DFT results

Q: What does CHGNet 0.3.0 (machine-learned potential) give for a two-dimensional structure of Al3 Ga1 S2 Se2?
A: The mixing enthalpy ΔH_mix with respect to Al2SeS and Ga2SeS in the same 2D structure is 6.324 meV per atom.

Task: estimate the r²SCAN+rVV10 result for orthorhombic Si4 V1 W1 [No. 65] (remark: doubtful: it includes the strain energy of another functional's geometry).
Answer: formation energy -0.4 eV atom⁻¹

Task: estimate the PBE result for a niobium dopant on a tantalum site (Nb_Ta) (site 2 of 2) in orthorhombic C4 Ta3 Ti1 [No. 47] (sublattice concentration 1/12).
Answer: mean density of states in a window of roughly ±0.4 eV centred on E_F 0.311 states/eV per atom

Measurements on bulk ScN (rock salt, Fm-3m) find a band gap of 1.2 eV (ARPES).
Q: What does HSE06 give for a (001)-oriented rock salt ScN surface (slab thickness = 4.5 Å)?
A: The calculated VBM–CBM gap is 1.5 eV.

In experiments on SnS2 (P-3m1), the ionisation energy is 6.44 eV (single crystal, 300 K, slight surface contamination, possible band bending, XPS).
Q: What does r2SCAN give for a two-dimensional structure of 2H-SnS2 (2 layers thick)?
A: The ionisation energy is 7.1 eV.

Task: estimate the PBE result for tetragonal Co1 Ni1 Si4 [No. 123].
Answer: mean density of states in a window of roughly ±0.2 eV centred on E_F 0.185 states/eV per atom

Task: estimate the PBEsol result for neutral carbon on the boron site (C_B) (next to 2 B and 1 C) in orthorhombic B3 C5 Cs1 [No. 38] (supercell size: 36 atoms).
Answer: avg. 1NN radial relaxation around the defect (+ outward, − inward) -0.096 Å and greatest distance moved by any host atom 0.191 Å

Q: What does PBE give for a (100)-oriented tetragonal Fe1 Mn1 Ni2 surface [No. 119] (slab thickness = 5.3 Å)?
A: The net magnetization is 2.0 μ_B/atom.

Task: estimate the HSE06@PBE result for monoclinic Al2 Ga2 Ge1 O8 [No. 8].
Answer: calculated width of the largest electronic gap close to E_F 4.513 eV and calculated ε(lowest unoccupied) − ε(highest occupied) 4.513 eV

Task: estimate the PBE result for a (001)-oriented rock salt LaAs surface (slab thickness = 9.3 Å).
Answer: avg. NN distance r_NN 3.040 Å, distance between the top and bottom atomic planes of the slab 6.151 Å and shortest interatomic contact 3.006 Å

Task: estimate the PBE result for YScAl2O6 [R3] (remark: doubtful: it includes the strain energy of another functional's geometry).
Answer: alloy formation enthalpy from the R32 parent compounds ScAlO3 and YAlO3 -13.74 meV per atom

Task: estimate the PBEsol result for a calcium dopant on a sodium site (Ca_Na) (site 2 of 2) in orthorhombic Ag1 Na3 O2 [No. 72] (sublattice concentration 1/12).
Answer: calculated width of the largest electronic gap close to E_F 1.044 eV and calculated ε(lowest unoccupied) − ε(highest occupied) 0.000 eV

Q: What does r2SCAN give for monoclinic Nb1 S4 W1 [No. 6]?
A: The mean density of states in a window of roughly ±0.2 eV centred on E_F is 0.407 states/eV per atom.

Q: What does PBEsol give for the (11-20) surface of AlCo [P-6m2] (8.1 Å film)?
A: The mean density of states in a window of roughly ±0.2 eV centred on E_F is 0.834 states/eV per atom, the spin polarization around the Fermi energy is -34.32 % and the largest single-site spin moment (m_max) is 1.047 μ_B.

Q: What does PBEsol give for the (10-10) surface of RhPt [R-3m] (6.3 Å film)?
A: The avg. NN distance r_NN is 2.632 Å, the distance between the top and bottom atomic planes of the slab is 5.286 Å and the shortest interatomic contact is 2.583 Å.

Q: What does SevenNet-l3i5 (machine-learned potential) give for an oxygen dopant on a nitrogen site (O_N) (site 2 of 3) in rhombohedral C1 Hf1 N3 Zr3 [No. 160] (sublattice concentration 1/12)?
A: The substitution energy is -1.3 eV.

Q: What does r2SCAN give for a neutral C interstitial in GeSi4C4Sn [Cm] (30-atom cell)?
A: The greatest distance moved by any host atom is 0.428 Å.

Task: estimate the PBE result for a neutral germanium-site vacancy (V_Ge) (site 8 of 8) in trigonal Ge2 Si1 [No. 156] (supercell size: 36 atoms).
Answer: total spin magnetic moment of the cell 0.087 μ_B and largest single-site spin moment (m_max) 0.009 μ_B

Task: estimate the PBE result for iridarsenite (IrAs2) [No. 14] (remark: doubtful: it includes the strain energy of another functional's geometry).
Answer: formation energy -0.5 eV atom⁻¹

Q: What does PBEsol give for neutral selenium on the sulfur site (Se_S) in rhombohedral Cd2 S1 Se1 [No. 160] (supercell size: 28 atoms)?
A: The avg. 1NN radial relaxation around the defect (+ outward, − inward) is 0.087 Å and the greatest distance moved by any host atom is 0.089 Å.

Task: estimate the PBE+D3(BJ) result for a two-dimensional structure of Janus SnSSe (3 layers thick) (remark: doubtful).
Answer: ionisation energy 6.3 eV

Task: estimate the MACE-MPA-0 (machine-learned potential) result for a (100)-oriented monoclinic Hf1 N3 Nb1 Zr1 surface [No. 11] (slab thickness = 11.2 Å).
Answer: specific surface energy 2.2 J m-2

Q: What does LDA+SOC give for a (111) film of Au (about 12 Å thick, with Pt for the outermost Au) (remark: doubtful)?
A: The mean density of states in a window of roughly ±0.2 eV centred on E_F is 0.627 states/eV per atom.

Task: estimate the PBE result for a neutral phosphorus-site vacancy (V_P) (site 2 of 5) in trigonal As1 Ga6 P5 [No. 156] (supercell size: 36 atoms) (remark: doubtful: the moment doesn't fit the electron count, so bands are partly filled on this k-mesh).
Answer: total spin magnetic moment of the cell 0.528 μ_B and largest single-site spin moment (m_max) 0.043 μ_B

Q: What does LDA give for the (110) surface of MnNiAl2 [P4/mmm] (7.8 Å film)?
A: The vacuum work function is 4.9 eV.

When Al0.5In0.5N (alloy, wurtzite, P63mc) is measured, the optical gap is 2.56 eV (film, sputtered on sapphire, degenerate n-type 10^20-10^21 cm-3, Burstein-Moss shifted).
Task: estimate the PBE result for trigonal Al1 In1 N2 [No. 156].
Answer: calculated VBM–CBM gap 0.9 eV

Task: estimate the PBEsol0 result for a neutral Ga vacancy (site 2 of 2) in Sc3Ga2AlN6 [Cm] (36-atom cell) (remark: doubtful).
Answer: total spin magnetic moment of the cell 1 μ_B

Task: estimate the PBEsol result for a carbon dopant on a nitrogen site (C_N) (site 3 of 4) in orthorhombic N3 Nb1 Ti2 [No. 47] (C doping level: 16.7%).
Answer: mean density of states in a window of roughly ±0.4 eV centred on E_F 0.406 states/eV per atom

Q: What does r²SCAN+rVV10 give for a neutral tellurium-site vacancy (V_Te) (site 3 of 5) in monoclinic Mo3 Se3 Te5 W1 [No. 6] (supercell size: 24 atoms)?
A: The mean density of states in a window of roughly ±0.4 eV centred on E_F is 0.356 states/eV per atom.

Q: What does PBE+D3(BJ) give for monoclinic Ga1 In1 Se2 [No. 6]?
A: The mean interlayer d-spacing is 8.181 Å.

Q: What does RPBE+D3(BJ) give for a sheet of Ga2SeS [R3m] (2 layers) (remark: doubtful)?
A: The EA is 4.1 eV.

Q: What does rSCAN give for a neutral O interstitial in Si [Ia-3] (32-atom cell)?
A: The calculated ε(lowest unoccupied) − ε(highest occupied) is 0.019 eV.